Simulation summary

Crystal	Space group	Method	Atomic volume [Å3/atom]	lab value
Ca2InS2I3	C2/m	r2SCAN	36.6	-
Cs2Sn2O3	R-3m	LDA	24.1	Cs2Sn2O3 (Pnma): volume 26.63 Å³/atom (diffraction)